{"formula": "lanthanum manganese indium sulfide (La₃MnInS₇)", "sg": "P6₃", "xc": "DFT (r2SCAN)", "remark": "not the ground state", "bulk modulus B_0 [GPa]": 54}
{"formula": "FeCuO", "sg": "P4/nmm", "case": "sheet, 1 layer", "xc": "r²SCAN+rVV10", "remark": "not the ground state", "density of states within about 0.2 eV of the Fermi energy [states/eV per atom]": 0.573, "degree of spin polarisation around E_F [%]": -83.36, "maximum local spin moment [μB]": 3.607}
{"formula": "CGeMn₃", "sg": "I4/mcm", "experiment": "volume 11.68 Å³/atom (diffraction)", "xc": "hybrid DFT (HSE06)", "remark": "doubtful", "V/N [Å³ per atom]": 14.3}
{"formula": "Sc₃Au₂CuZn₃ intermetallic", "sg": "P31m", "case": "Hᵢ⁰, periodic cell with 27 atoms", "xc": "hybrid DFT (HSE06)", "density of states within about 0.4 eV of the Fermi energy [states/eV per atom]": 0.478}
{"formula": "Ni2Sn3", "sg": "R-3c", "xc": "MACE-MPA-0 (machine-learned potential)", "remark": "doubtful: the cell is unstable against strain in DFT", "C11 [GPa]": 68.86, "C12 [GPa]": 76.81, "C13 [GPa]": 69.46, "C33 [GPa]": 105.7, "C44 [GPa]": 37.56}
{"formula": "indium aluminum fluoride (In₂AlF₆)", "sg": "C2/m", "xc": "DFT (PBEsol)", "V/N [Å³ per atom]": 13.9}
{"formula": "titanium tungsten oxide (TiWO₅)", "sg": "Cm", "case": "(010) surface, 7.6 Å thick film", "xc": "DFT (r2SCAN)", "electron affinity χ [eV]": 4.71}
{"formula": "beryllium cadmium selenide (BeCdSe₂)", "sg": "I4̄2d", "case": "(110) surface, 6.0 Å thick film", "xc": "DFT (r2SCAN)", "ionization potential (IP) [eV]": 6.21}
{"formula": "rubidium potassium palladium carbide (RbKPdC₂)", "sg": "P3m1", "case": "Si_C (site 2 of 2), substitution level 1/12", "xc": "DFT (r2SCAN)", "a-axis length [Å]": 5.308, "lattice parameter c [Å]": 5.408, "average distance from the dopant site to its nearest neighbor [Å]": 1.655, "ΔV/V (per-atom volumes) [%]": 4.609}
{"formula": "C₇NH₃Se", "sg": "P1", "xc": "optB88-vdW", "remark": "doubtful", "hole conductivity effective mass (directional harmonic mean) [mₑ]": 0.553}
{"formula": "indium aluminum antimonide (In₃AlSb₄)", "sg": "I4̄2m", "case": "Hg_In (site 2 of 2), substitution level 1/12", "xc": "DFT (r2SCAN)", "a-axis length [Å]": 6.432, "lattice parameter c [Å]": 12.97, "avg. dopant–NN distance (4 neighbors) [Å]": 2.803, "ΔV/V (per-atom volumes) [%]": -0.280}
{"formula": "Rh5Al", "case": "(101) film, about 11 Å thick ({331} on the underlying cubic axes)", "xc": "DFT (r2SCAN)", "calculated band gap E_g [eV]": 0.00}
{"formula": "BBaN₃PbSr", "sg": "I4/mmm", "xc": "hybrid DFT (HSE06)", "remark": "doubtful: it includes the strain energy of another functional's geometry", "energy relative to the composition-weighted average of Sr₂BaBN₃ and Pb₂BaBN₃ in their P4/mmm forms [meV per atom]": -31.02}
{"formula": "Cd8TeSe4S3", "sg": "P3m1", "xc": "PBEsol+D3", "calculated band gap E_g [eV]": 0.75}
{"formula": "gamma′-Co₃Ti", "xc": "DFT (PBEsol)", "density of states within about 0.4 eV of the Fermi energy [states/eV per atom]": 1.244, "degree of spin polarisation around E_F [%]": -42.81, "maximum local spin moment [μB]": 0.947}
{"formula": "Ta2V3W", "sg": "R-3m", "xc": "hybrid DFT (HSE06)", "density of states within about 0.4 eV of the Fermi energy [states/eV per atom]": 0.422}
{"formula": "tantalum niobium oxide (Ta₃NbO₆)", "sg": "P1̄", "xc": "hybrid DFT (HSE06)", "formation energy per atom [eV per atom]": -2.53}
{"formula": "BaCuSi", "sg": "P213", "xc": "r²SCAN+SOC", "density of states within about 0.4 eV of the Fermi energy [states/eV per atom]": 0.535}
{"formula": "ZrSi2C3", "sg": "Pmm2", "case": "neutral C-on-Si antisite (site 3 of 3), 24-atom cell", "xc": "r²SCAN0", "calculated largest energy gap near the Fermi level [eV]": 1.348, "calculated energy of the lowest unoccupied state relative to the highest occupied state [eV]": 1.348}
{"formula": "magnesium cadmium mercury selenide (MgCd₂HgSe₄)", "sg": "Pmm2", "case": "Cd_Hg⁰, 32-atom supercell, elemental reference states", "xc": "DFT (PBEsol)", "defect formation energy [eV]": -0.75}
{"formula": "CdS₅SeZn₅", "sg": "Cm", "case": "V_Zn⁰ (site 1 of 5), periodic cell with 36 atoms", "xc": "DFT (r2SCAN)", "average outward movement of the atoms coordinating the defect site [Å]": -0.052, "maximum displacement of a host atom from its unrelaxed position [Å]": 0.312}
{"formula": "Rh3Ni", "sg": "Pm-3m", "case": "Zn substituting for Ni, 1 in 8", "xc": "PBEsol+DMFT", "long-time d-shell moment in the paramagnet (maximum over sites) [μB]": 0.351, "largest instantaneous d-electron local moment [μB]": 1.302}
{"formula": "MgRh₂Al intermetallic", "sg": "P4/mmm", "case": "Cd_Mg, substitution level 1/8", "xc": "MS-B86bl", "remark": "doubtful: it includes the strain energy of another functional's geometry", "energy of substitution [eV]": 0.88}
{"formula": "Fe2Pt", "sg": "Fd-3m", "xc": "DFT (r2SCAN)", "a-axis length [Å]": 6.778}
{"formula": "Fe₅Co₃ intermetallic", "sg": "Im3̄m", "xc": "DFT (r2SCAN)", "net spin moment [μB/atom]": 2.38}
{"formula": "La₂Pd₅Pt₃Al₆ intermetallic", "sg": "Pm", "xc": "rSCAN", "remark": "doubtful: it includes the strain energy of another functional's geometry", "energy relative to the composition-weighted average of LaPt₄Al₃ and LaPd₄Al₃ in their R3̄m forms [meV per atom]": 35.25}
{"formula": "strontium copper germanide (SrCuGe)", "sg": "P6₃/mmc", "xc": "HISS", "calculated band gap E_g [eV]": 0.00}
{"formula": "indium monoantimonide-IV", "sg": "Cmcm", "case": "(110) surface, 13.0 Å thick film", "xc": "DFT (LDA)", "remark": "doubtful: it includes the strain energy of another functional's geometry", "E_surf [J m⁻²]": 0.72}
{"formula": "titanium cobalt nickel silicide (TiCo₂NiSi₅)", "sg": "P3m1", "case": "Ni_Co⁰ (next to 5 Si and 3 Ti), 36-atom supercell, elemental reference states", "xc": "r²SCAN-L", "remark": "doubtful: it includes the strain energy of another functional's geometry", "defect formation energy [eV]": 0.02}
{"formula": "H₄LiNa₃Se₄", "sg": "P2", "xc": "hybrid DFT (HSE06)", "V/N [Å³ per atom]": 23.7}
{"formula": "Hf6AlAs2", "sg": "P-62m", "xc": "r²SCAN+SOC", "density of states within about 0.2 eV of the Fermi energy [states/eV per atom]": 0.264}
{"formula": "niobium titanium molybdenum sulfide (NbTi₂Mo₂S₁₀)", "sg": "Cm", "xc": "HSE06+D3(BJ)", "remark": "doubtful: it includes the strain energy of another functional's geometry", "formation energy per atom [eV per atom]": -1.18}